Computed values

LiBaP in P6̄2m, +0.8% biaxial strain in the (0001) plane by PBEsol => volume 25.1 Å^3/atom
CoNi₃Si₈ in Cmmm, +3% uniaxial strain along [001] by MACE-MPA-0 (machine-learned potential) => volume 13.4 Å^3/atom
TiOSe in F-43m by rSCAN => volume 15.4 Å^3/atom
TiSiC₂ in P3m1 by PBE+D2 => volume 11.7 Å^3/atom
Cd₂Hg₃ZnTe₆ in P3m1, P3m1 order with 20% unlike pairs by Stillinger-Weber (force field) => volume 32.8 Å^3/atom
CdZn4S4Se in R3m by PBEsol => volume 20.9 Å^3/atom
Ti2AlO4 in Fd-3m by PET-OMat-S (machine-learned potential) => volume 10.4 Å^3/atom
niobium subcarbide in P3̄m1, +1.5% uniaxial strain along [11-20] by PET-OMAD-S (machine-learned potential) => volume 13.8 Å^3/atom
Ga2AlAs3 in Imm2, -0.75% biaxial strain in the (001) plane by GFN1-xTB (tight binding) => volume 23.0 Å^3/atom
Cd₂Zn₂S₃Te in P3m1 by Stillinger-Weber (force field) => volume 24.0 Å^3/atom
zinc germanium nitride in P3m1 by PBE => volume 12.0 Å^3/atom; vs experiment: ZnGeN2 (Pna21): volume = 11.40 Å³/atom (diffraction)
wurtzite boron phosphide in P6₃mc by PET-OMat-S+D3(BJ) (machine-learned potential) => volume 11.4 Å^3/atom; vs experiment: BP (F-43m): volume = 11.68 Å³/atom (diffraction)
rock-salt AgBr in Fm-3m by GFN1-xTB (tight binding) => volume 25.1 Å^3/atom; vs experiment: volume = 24.04 Å³/atom (diffraction)
Hf₂ZrO₆ in P3̄m1 by MACE-MPA-0 (machine-learned potential) => volume 11.1 Å^3/atom
Sn3SiO8 in R-3, +1% uniaxial strain along [11-20] by r2SCAN => volume 10.1 Å^3/atom
LiMg in P-6m2, +0.75% biaxial strain in the (10-10) plane by CHGNet 0.3.0 (machine-learned potential) => volume 21.3 Å^3/atom